Calculated properties

Sc6O6SeS2 in P-31m by r2SCAN-L -> formation energy from the elements -3.20 eV atom⁻¹
Se1 Te1 Ti1 in P21/m, monoclinic by HSE06+D3(BJ) (remark: doubtful: it includes the strain energy of another functional's geometry) -> formation energy from the elements -1.03 eV atom⁻¹
Al5 Ni1 Ti4 in P4/mmm, tetragonal by r2SCAN+rVV10 -> density of states within about 0.2 eV of the Fermi energy 0.653 states/eV per atom
Al2 Co3 Mn1 in P-3m1, trigonal, -1.5% axial strain in the [0001] direction by DFT (PBEsol) -> magnetic moment 0.68 μB/atom
C4H11NO2S in Pmn21, +2.25% shear strain between [100] and [001] by HISS -> calculated smallest direct gap 8.883 eV, reciprocal of the direction-averaged inverse hole effective mass 1.447 mₑ
As1 P2 Se1 Y4 in P2/m, monoclinic by LDA+SOC -> density of states within about 0.2 eV of the Fermi energy 0.221 states/eV per atom
Cs2La2TeSe3 in P3m1, +1% biaxial strain in the (11-20) plane by DFT (PBEsol) (remark: doubtful) -> average electron effective mass 0.56 mₑ
W in Fd-3m, cubic, +1.5% (001) biaxial strain by EAM (force field) -> volume 17.2 Å^3/atom; vs expt.: unstrained W (Im-3m): volume 15.85 Å³/atom (298 K, diffraction)
Ge1 Pt4 Te5 in R-3m, rhombohedral by DFT-LDA -> density of states within about 0.2 eV of the Fermi energy 0.486 states/eV per atom
ordered In0.6Al0.4P in R3m, rhombohedral by DFT (PBEsol) (remark: doubtful) -> ⟨ε∞⟩ 9.835, long-wavelength index of refraction (isotropic average) 3.136
ordered La2Fe2Al0.5Ga0.5 in C2, monoclinic by DFT (r2SCAN) (remark: doubtful) -> volume 22.1 Å^3/atom
Pt2 S2 Se4 V1 in P3m1, trigonal, collinear AFM, moments changing sign from one (0001) plane to the next by rev-vdW-DF2 -> calculated Eg 0.00 eV